First-principles data

Formula & Symmetry & Case & experiment & Theory & Remark & Result \\
\hline
YMn6Sn3SiGe2 & No. 187 & - & - & r²SCAN & - & total magnetic moment per atom 1.07 μB per atom \\
Cu2Zn & No. 12 & - & - & GGA-PBE & - & volume 12.8 Å³/atom \\
Sc3In2AlN6 & No. 10 & - & - & PET-OMat-S+D3(BJ) (machine-learned potential) & - & K_0 194 GPa \\
NbWSi4 & No. 12 & - & - & GGA-PBE & - & minimum interatomic distance 2.648 Å \\
Ge2CO2 & No. 119 & - & - & PBE+D3 & - & elastic constant C33 36.33 GPa; elastic constant C44 28.55 GPa; Hill-averaged Poisson ratio 0.178 \\
CdZnO2 & No. 166 & Cl_O defect, 7.14% Cl & - & r²SCAN & - & cell parameter a 3.231 Å; unit-cell edge length c 15.92 Å; average distance from the dopant site to its 6 nearest neighbors 2.572 Å; change in average atomic volume 6.058 % \\
KCl & - & (110) film, about 9 Å thick, with Na for the outermost K & - & HSE06@PBE & - & ionization energy 7.37 eV \\
Sr2MnO4 & No. 139 & neutral V_Sr defect, 28-atom cell & - & GGA-PBEsol & doubtful: the moment doesn't fit the electron count, so bands are partly filled on this k-mesh & total spin moment per cell 0.687 μB; largest single-site spin moment (m_max) 2.369 μB \\
BaSrTi2O6 & No. 107 & - & - & CHGNet 0.3.0 (machine-learned potential) & - & volume 12.9 Å³/atom \\
Cd4Te3S & No. 215 & - & - & GGA-PBEsol & - & cell parameter a 6.327 Å; mass density 5.668 g/cm^3; average nearest-neighbor distance 2.659 Å; average distance from S to its 4 nearest neighbors 2.575 Å \\
AuInSeTe & No. 160 & Pb_In defect, 1 in 7 & - & GGA-PBE & - & substitutional energy -0.13 eV \\
SnGe3 & Fmm2 & Ga substituting for Sn, 1 in 8 & - & r²SCAN & - & substitutional energy -0.07 eV \\
wurtzite BP & - & - & - & GGA-PBE & - & cell parameter a 3.198 Å; unit-cell edge length c 5.304 Å \\
chalcopyrite CuAlTe2 & - & (110) surface, 6.4 Å film & - & GGA-PBEsol & - & ionization energy 5.12 eV \\
AlSe & C2/m & sheet, 2 layers & - & r2SCAN+D4 & - & m_e* 0.37 mₑ \\
CoNiSi4 & No. 12 & (100) surface, 18.6 Å film & - & optB88-vdW & - & computed band gap 0.00 eV \\
corundum-type Ti2O3 & No. 167 & (0001) surface, 4.6 Å film & - & GGA-PBEsol & - & surface energy per unit area 1.29 J/m^2 \\
Ga4TeSeS2 & P3m1 & neutral Se vacancy, 32-atom cell, from the pure elements & - & optB88-vdW & doubtful: it includes the strain energy of another functional's geometry & formation enthalpy 2.63 eV \\
SrAuSi3 & I4mm & under +0.75% of biaxial strain in the (001) plane (on the ordered crystal's own axes) & - & r2SCAN+D3(BJ) & - & DOS within ~0.4 eV of E_F 0.250 states/eV per atom \\
MoSSe & No. 8 & isolated sheet, 1 layer & MoSSe (Janus 1H monolayer, P3m1): optical gap 1.75 eV (monolayer, 77 K, photoluminescence) & DFT-LDA & - & computed band gap 1.57 eV \\
YSc3Si6N8O6 & Cm & - & - & DFT-LDA & doubtful: it includes the strain energy of another functional's geometry & formation energy -2.48 eV atom⁻¹ \\
C15 YIr2 & Fd-3m & Hf substituting for Y, 1 in 8 & - & r²SCAN & - & cell parameter a 7.525 Å; average distance from the dopant site to its 16 nearest neighbors 3.117 Å; change in average atomic volume -0.936 % \\
Cs2PtH6 & Fm-3m & Cr substituting for Pt, 1 in 4 & - & GGA-PBEsol & - & cell parameter a 8.848 Å; average distance from the dopant site to its 6 nearest neighbors 1.697 Å; change in average atomic volume -0.070 % \\
HfSiO4 & No. 141 & (110) surface, 4.6 Å film & - & HSE06@PBE & - & ionization energy 9.12 eV \\